We ran PET-OMAD-S+D3(BJ) (machine-learned potential) on MoSeTe (P-3m1) (-3.6% biaxial strain in the (0001) plane) and found that its V/N is 19.7 Å³/atom. When AuGa (Pnma) is calculated with PBEsol, the V/N is 17.4 Å³/atom. Experiment gives it a volume of 17.14 Å³/atom (diffraction). When As₃Se₂S (P3̄m1) (pressure: 10 GPa) is calculated with PET-OMat-S (machine-learned potential), the V/N is 18.5 Å³/atom. We ran LDA on PbZnSTe (R3m) and found that its V/N is 28.4 Å³/atom. When V2O5 (P-1) is calculated with AM05, the V/N is 13.3 Å³/atom. Measurements on V2O5 (Pmmn) find a volume of 12.65 Å³/atom (diffraction). We ran PET-OMat-S (machine-learned potential) on anti-CdI2-type Ti2O (P-3m1) and found that its V/N is 12.3 Å³/atom. We ran PBEsol on Mn₄N (Pm3̄m) and found that its V/N is 10.0 Å³/atom. Measurements on it find a volume of 11.57 Å³/atom (diffraction). When ordered Mg₀.₁₂₅Zn₀.₈₇₅O (Pm) (+0.8% strain applied along the [010] axis) is calculated with PET-OMat-S (machine-learned potential), the V/N is 12.4 Å³/atom. We ran MS2 on ordered Ga₀.₄Al₀.₆Sb₀.₈As₀.₂ (Imm2) and found that its V/N is 27.7 Å³/atom. We ran SevenNet-0+D3(BJ) (machine-learned potential) on GeSi₂N₄ (Pm) (-1.5% strain applied along the [100] axis) and found that its V/N is 11.0 Å³/atom. When wurtzite GaAs is calculated with PBE+D3(BJ), the V/N is 23.2 Å³/atom. As measured, GaAs (F-43m) has a volume of 22.59 Å³/atom (diffraction). We ran PBEsol on LuGaAl₂O₆ (Cm) and found that its V/N is 11.2 Å³/atom. When AgCuAl (C2/m) (under biaxial strain of +3% in the (001) plane) is calculated with PET-OMAD-S (machine-learned potential), the V/N is 14.3 Å³/atom. We ran PBE on sinoite (Si₂N₂O) (+2% strain applied along the [100] axis) and found that its V/N is 12.3 Å³/atom. Measurements on unstrained Si2N2O (Cmc21) find a volume of 11.70 Å³/atom (diffraction). We ran PBE on La₃Ni₂CuZn₁₂ (P6̄2m) and found that its V/N is 18.0 Å³/atom. When IrSn₄ (Ccce) (under biaxial strain of +0.75% in the (001) plane) is calculated with MACE-MPA-0 (machine-learned potential), the V/N is 23.8 Å³/atom. As measured, unstrained IrSn4 (I41/acd) has a volume of 22.66 Å³/atom (diffraction). We ran PBE on W6Cr7 (R-3m) (-0.75% biaxial strain in the (0001) plane) and found that its V/N is 13.6 Å³/atom. We ran PET-OMat-S (machine-learned potential) on TiWO₅ (Pm) (under biaxial strain of +1% in the (001) plane) and found that its V/N is 12.6 Å³/atom. When ordered Ba₀.₅Sr₀.₅Pd₂Sb₂ (C2/m) is calculated with PBE, the V/N is 24.9 Å³/atom. When SrHfO₃ (Imma) (under biaxial strain of +1.5% in the (001) plane) is calculated with WC, the V/N is 13.8 Å³/atom. When In3NAs2 (Imm2) is calculated with PBEsol, the V/N is 23.2 Å³/atom. When Nb3VC3Si (P3m1) (-2% uniaxial strain along [1-100]) is calculated with PET-OMAD-S (machine-learned potential), the V/N is 11.6 Å³/atom. We ran MEAM (force field) on CoAl₃ (P6̄m2) and found that its V/N is 14.8 Å³/atom. We ran r2SCAN on Pt₂Ge (P6₃/mmc) and found that its V/N is 15.7 Å³/atom. We ran PET-OMat-S (machine-learned potential) on Ba3AsPO8 (R3m) (+3% uniaxial strain along [0001]) and found that its V/N is 16.2 Å³/atom. When FePtAuNi (Pmmm) (pressure: 8 GPa) is calculated with PBE, the V/N is 13.7 Å³/atom. We ran PET-OMAD-S (machine-learned potential) on RbSnClI₂ (P4/mmm) (pressure: 4 GPa) and found that its V/N is 35.3 Å³/atom. When Mg₂HgIn₂Pb (Pm) is calculated with PBEsol, the V/N is 24.0 Å³/atom. When B2 MgLa (Pm3̄m) (under biaxial strain of -1% in the (001) plane) is calculated with PET-OMAD-S (machine-learned potential), the V/N is 30.0 Å³/atom. Measurements on unstrained MgLa (Pm-3m) find a volume of 31.17 Å³/atom (diffraction). We ran MACE-MPA-0 (machine-learned potential) on Hf₂Rh₃Pt₃B₂ (P4mm) and found that its V/N is 15.0 Å³/atom. We ran LDA on Li₂GeWO₆ (R3̄) (under biaxial strain of +3.6% in the (101̄0) plane) and found that its V/N is 9.9 Å³/atom. We ran SevenNet-0 (machine-learned potential) on ordered Mg₀.₂₅Cd₀.₂₅Zn₀.₅O (P3m1) (ordered, space group P3m1, 40% unlike pairs) and found that its V/N is 13.4 Å³/atom.